- HgSb2O6 in P-31m: r²SCAN electronic part of the relative permittivity at the r²SCAN level 4.41
- SrTi2O5 in Pnma: a search for surface states (r²SCAN) theoretical in-gap extent of unoccupied surface states below the bulk CBM 0.03 eV, theoretical extent of occupied surface states into the band gap 0.22 eV, theoretical energy range of the band gap covered by surface states 0.24 eV
- Ru3Si in P4/mmm, (102) facet: RPBE adsorption energy of CO calculated with the RPBE functional -1.76 eV
- LiCu2S2 in P-3m1, (20-21) facet: r²SCAN work function Φ 5.05 eV
- TiTeS in P-3m1: r²SCAN+rVV10 theoretical density 5.02 g cm⁻³, E_hull (compound itself excluded from the hull) 68 meV/atom, atomisation energy per atom 4.64 eV/atom, N(EF) 0.46 per eV per atom
- YZr3N4 in Pm-3m, interstitial Ga (Ga_i): r²SCAN (remark: with one N atom pushed out of its site) relaxation volume of one Ga interstitial 27.2 Å3
- AgIn3Sb2Te2 in P-4m2, neutral Te vacancy, Te-rich: r²SCAN+rVV10 defect formation enthalpy ΔHf 2.33 eV
- La3VO6 in Cmc21: HSE theoretical minimum direct band gap 2.59 eV, theoretical density 5.88 g cm⁻³, E_hull (compound itself excluded from the hull) 55 meV/atom
- CaFe4Al8 in I4/mmm: r²SCAN theoretical density 4.13 g cm⁻³, E_hull (compound itself excluded from the hull) -25 meV/atom, atomisation energy per atom 4.11 eV/atom, N(EF) 0.46 per eV per atom
- Sr2Rh5B4 in Fmmm: r²SCAN magnetization M 0.00 μ_B/atom
- Tl2HgSiSe4 in I-42m: r²SCAN theoretical energy gap 1.23 eV
- Li16MgFe8B7O32 in P1: HSE formation energy from the elements -2.13 eV/atom
- Ni2Pt3 in P-1, (100) facet, no spin: r²SCAN work function Φ 5.52 eV
- Hf3Co8Cu in R3m: r²SCAN theoretical density 11.28 g cm⁻³, E_hull (compound itself excluded from the hull) 38 meV/atom, atomisation energy per atom 5.27 eV/atom, N(EF) 0.94 per eV per atom
- SrBi2O6 in P-31m: HSE06 with spin-orbit coupling where it matters, at 300 K HSE06 electron DOS mass 0.42 mₑ
- Ba3In2Sn2 in Immm, (001) facet: r²SCAN specific surface energy 0.30 J/m^2
- BeCdSi2As4 in I-4, vanadium incorporated on the Si sublattice: the study of a defect (r²SCAN, against HSE06's band edges) defect formation energy for a midgap Fermi level, minimized over the allowed atomic chemical potentials 0.78 eV
- HgAs2O6 in P-31m: r²SCAN+rVV10 electron density-of-states effective mass 0.23 mₑ, hole DOS mass 6.87 mₑ, closest approach in energy of the next band to the lowest conduction band in the vicinity of the CBM 3.88 eV, lightest principal electron mass 0.23 mₑ, largest principal value of the conduction-band effective mass tensor 0.24 mₑ, energy separation between the CBM and the opposite-spin conduction band edge 0.00 eV
- Li3LaAs2 in P-3m1: HSE06+D3 atomic volume 17.7 Å^3/atom
- MgPdIn in F-43m: r²SCAN+rVV10 bulk modulus B0 81 GPa
- Mg16Hf7TaO32 in C2/m: r²SCAN formation energy from the elements -3.18 eV/atom
- Sb4As2Se3 in P-3m1: r²SCAN+rVV10 atomic volume 27.0 Å^3/atom
- ordered BTe0.0625Se0.9375 in Cm: r²SCAN+D4 atomic volume 16.7 Å^3/atom
- C14 SrMg2 in P63/mmc: GGA-PBEsol atomic volume 30.5 Å^3/atom; vs experiment: volume = 31.40 Å³/atom (diffraction)
- Hf3SiC2 in P63/mmc, (0001) facet: the study of adsorption in HSE06+D4 (starting from r²SCAN's structures) E_ads of CO (HSE06+D4) -3.272 eV
- Bi8CoV7O32 in P1: r²SCAN bulk modulus B0 80 GPa
- K2HgO2 in I4/mmm: r²SCAN bulk modulus B0 34 GPa
- Mn2Pd4InSn in R-3m, (11-20) surface: r²SCAN specific surface energy 1.16 J/m^2
- MgCu2Zn9 in I41/amd: r²SCAN magnetization M 0.00 μ_B/atom
- BaGeSi3O9 in P-6c2: r²SCAN theoretical density 4.03 g cm⁻³, E_hull (compound itself excluded from the hull) -18 meV/atom, atomisation energy per atom 6.09 eV/atom
- Al35GeAs18P18 in Pm: r²SCANh theoretical density 3.13 g cm⁻³, E_hull (compound itself excluded from the hull) 25 meV/atom
- Hf5Ge4 in Pnma, (010) surface: r²SCAN (remark: on (010), next to Hf) r2SCAN activation energy for CH4 dissociation from the gas phase 0.696 eV, energy of dissociatively adsorbed CH4 with adjacent fragments, using the r²SCAN functional -0.68 eV, ETS for CH4 dissociation in r2SCAN 0.70 eV